Computed values

- La1 Sr1 [No. 187]: PET-MAD-S 1.6 (machine-learned potential) E_form 0.13 eV/atom
- rocksalt lithium chloride [No. 225], +2% (111) biaxial strain: PBEsol static dielectric constant 12.9; vs expt.: unstrained LiCl (Fm-3m): static permittivity = 11.05 (298 K, at 2 MHz)
- C1 O6 Sn2 [No. 21], 3 GPa: PBE longest C bond length in the first coordination shell 1.389 angstrom, dilatation ΔV/V -5.192 %
- O6 Pb1 Sr2 Ti1 [No. 123]: PBEsol calculated band gap Eg 0.36 eV
- Al2 In1 N4 Sc1 [No. 10]: revPBE calculated band gap Eg 1.90 eV
- Mo3 Nb1 S6 Se6 W2 [No. 189], under uniaxial strain of -1.5% in the [0001] direction: rev-vdW-DF2 avg. transverse strain εT 0.089 %
- ordered NaMg0.5Cd0.5 [No. 194], under uniaxial strain of +1.5% in the [1-100] direction: r2SCAN density of electronic states g(E) within roughly 0.2 eV on either side of the Fermi level 0.491 states/eV per atom
- Cu1 O2 Sn1 [No. 99], under uniaxial strain of -1.5% in the [100] direction: LDA density of electronic states g(E) within roughly 0.2 eV on either side of the Fermi level 0.361 states/eV per atom, average Fermi velocity 3.843 10⁵ m/s, σ (uniaxial, tension positive) -2.195 GPa
- N3 Nb2 Ta1 [No. 12]: PBE density of electronic states g(E) within roughly 0.4 eV on either side of the Fermi level 0.380 states/eV per atom
- vacancy-ordered double perovskite rubidium hexachlorotellurate, -1.2% (001) biaxial strain: PBE strain energy per atom 0.695 meV atom⁻¹, ⟨σ∥⟩ (tension positive) -0.209 GPa
- sodium bismuth fluoride [No. 166]: LDA (remark: doubtful) electron band mass 1.38 m_e
- orthorhombic lanthanum titanium trioxide, +1.5% (001) biaxial strain: LAK (remark: doubtful: the average over energy may be far from the value at the Fermi level itself, and can even change the other way) density of electronic states g(E) within roughly 0.4 eV on either side of the Fermi level 0.442 states/eV per atom
- ordered Ge0.5Si0.5C [No. 186]: r2SCAN V/N 11.2 Å3/atom
- L12 Ag3Au: MACE-MPA-0 (machine-learned potential) V/N 18.0 Å3/atom
- C2 Hf4 Pb1 Zn1 [No. 187]: MACE-MPA-0 (machine-learned potential) (remark: without LO-TO splitting) ω_max(Γ) 439 cm-1
- yttrium tantalate [No. 65]: optB88-vdW V/N 13.4 Å3/atom; vs expt.: YTaO4 (P2/c): volume = 12.21 Å³/atom (diffraction)
- Mg1 Pb2 S2 Se1 [No. 44], -1.5% (001) biaxial strain: PBEsol lattice parameter along the a axis 3.939 angstrom, cell length b 5.785 angstrom, lattice parameter c 12.44 angstrom, mass density 6.816 g/cm3, average nearest-neighbour interatomic distance 2.741 angstrom, minimum distance from Mg to its nearest neighbors 2.594 angstrom
- Al1 Ga1 In1 O6 Sc1 [No. 146], under uniaxial strain of +0.75% in the [0001] direction: LDA (remark: without LO-TO splitting) ω_max(Γ) 682 cm-1
- GeBr4 [P21/c], +4.5% biaxial strain in the (001) plane: CHGNet 0.3.0+D3(BJ) (machine-learned potential) strain energy per atom 3.679 meV atom⁻¹, ⟨σ∥⟩ (tension positive) 0.329 GPa
- Bi1 Ge1 Mg1 N1 [No. 156]: PBEsol calculated band gap Eg 0.00 eV
- B2 Cr1 Zr2 [No. 127]: r2SCAN (remark: not the ground state) total magnetic moment per atom 0.35 μB/atom
- TiW [Cmmm], +3% uniaxial strain along [010], other dimensions held: EAM (force field) strain energy per atom 14.06 meV atom⁻¹, σ (uniaxial, tension positive) 8.712 GPa
- ordered K0.5Li0.5Te [No. 194], 1 GPa: PBE V/N 33.8 Å3/atom
- Al2 Bi1 La1 O6 [No. 155]: WC electron band mass 0.32 m_e
- C15 ScAl2 [Fd-3m]: PET-OMAD-S (machine-learned potential) longitudinal wave speed cL in a polycrystal 7.218 km s⁻¹, speed of sound (shear waves, polycrystal) 4.423 km s⁻¹, θD from elastic constants 557.1 K
- S4 Sb1 V1 [No. 187], AFM stacking of FM (0001) layers: PBE+D3(BJ) lattice parameter along the a axis 3.349 angstrom, lattice parameter c 11.85 angstrom, mass density 4.341 g/cm3, average nearest-neighbour interatomic distance 2.506 angstrom
- B5 N6 Sc1 [No. 156]: rev-vdW-DF2 (remark: doubtful: the average over energy may be far from the value at the Fermi level itself, and can even change the other way) density of electronic states g(E) within roughly 0.4 eV on either side of the Fermi level 0.105 states/eV per atom
- Se8 Si1 Ti3 [No. 12]: PBEsol V/N 20.6 Å3/atom
- C6 Ge1 Si6 Sn1 [No. 160], under uniaxial strain of +1% in the [11-20] direction: PBE lattice parameter along the a axis 3.228 angstrom, lattice parameter c 57.93 angstrom, mass density 4.091 g/cm3, average nearest-neighbour interatomic distance 1.944 angstrom, minimum distance from Si to its nearest neighbors 1.845 angstrom, longest Si bond length in the first coordination shell 1.969 angstrom
- Ge1 Pd1 Ru1 Si1 [No. 31], in the unit cell of RuNiGeSi: PBEsol average nearest-neighbour interatomic distance 2.382 angstrom, average nearest-neighbor distance at the 12-coordinate Pd site 2.685 angstrom
- Cs1 Mn2 O3 [No. 166]: r2SCAN total magnetic moment per atom 1.32 μB/atom
- indium monotelluride [No. 194], under uniaxial strain of -0.75% in the [11-20] direction: PBE+D3(BJ) lattice parameter along the a axis 4.313 angstrom, lattice parameter c 17.61 angstrom, mass density 5.703 g/cm3, average nearest-neighbour interatomic distance 2.822 angstrom, minimum distance from Te to its nearest neighbors 2.855 angstrom, longest Te bond length in the first coordination shell 2.859 angstrom; vs expt.: unstrained InTe (I4/mcm): density = 6.29 g/cm³ (298 K)